Computed values

At the r²SCAN+rVV10 level, Na2PtCl6 in Fm-3m, cubic shows a volume of 23.7 Å³ per atom.
According to r²SCAN, W3Ni2N in P4_132, cubic has a volume of 12.1 Å³ per atom.
According to r²SCAN, ThCo5 in P6/mmm has a volume of 14.1 Å³ per atom. Measurements on ThCo5 (P6/mmm) find a volume of 14.43 Å³/atom (diffraction).
At the r²SCAN+U level, MnVF6 in P-1, triclinic shows a volume of 13.3 Å³ per atom.
According to r²SCAN+rVV10, TcCl4 in P2/c, monoclinic has a volume of 24.3 Å³ per atom. In experiments on TcCl4 (Pbca), the volume is 24.14 Å³/atom (100 K, diffraction).
According to r²SCAN+U, FeMoO3 in R3c, rhombohedral has a volume of 11.1 Å³ per atom.
According to r²SCAN, Rb2NaSbF6 in Fm-3m, cubic has a volume of 17.5 Å³ per atom.
At the GGA-PBE level, AmB6 in Pm-3m, cubic shows a volume of 10.1 Å³ per atom.
At the r²SCAN level, BaIr2P2 in P4/nmm shows a volume of 20.0 Å³ per atom. Measurements on BaIr2P2 (I4/mmm) find a volume of 19.58 Å³/atom (diffraction).
According to r²SCAN, Ca2YRuO6 in P1, triclinic has a volume of 12.7 Å³ per atom.
According to r²SCAN, CeGdNiCu in Amm2, orthorhombic has a volume of 21.5 Å³ per atom.
At the r²SCAN level, Ba2BiInSe5 in Cmc21 shows a volume of 31.1 Å³ per atom. When it is measured, the volume is 30.29 Å³/atom (293 K, diffraction).
At the GGA-PBE level, SrRh3B in Pm-3m shows a volume of 15.6 Å³ per atom.
According to HSE, NaCaYF6 in P3, trigonal has a volume of 12.3 Å³ per atom.
At the r²SCAN level, Ba2CuPdO4 in C2/m shows a volume of 16.9 Å³ per atom.
At the r²SCAN+U level, Cr2SbO6 in P4_2/mnm, tetragonal shows a volume of 10.3 Å³ per atom.
At the r²SCAN level, Ta4NiB4H in Immm, orthorhombic shows a volume of 10.2 Å³ per atom.
According to r²SCAN, Cs2NiAs2 in Ibam, orthorhombic has a volume of 34.7 Å³ per atom.
According to r²SCAN, Dy2Pd4PbBi in P4/mmm, tetragonal has a volume of 20.2 Å³ per atom.
At the r²SCAN+rVV10 level, TlCu(SO4)(OH) in P2_1/m, monoclinic shows a volume of 12.5 Å³ per atom. In experiments on TlCu(SO4)(OH) (P21/m), the volume is 12.96 Å³/atom (diffraction).
At the r²SCAN level, Sm2SnS5 in Pbam shows a volume of 21.6 Å³ per atom.
At the r²SCAN level, K2(BF4)Cl in P-4m2 shows a volume of 18.8 Å³ per atom.
At the r²SCAN+rVV10 level, NiO(OH) in Pmn2_1, orthorhombic shows a volume of 7.2 Å³ per atom.
At the r²SCAN+rVV10 level, Cs3FeO3 in C2/m shows a volume of 22.7 Å³ per atom.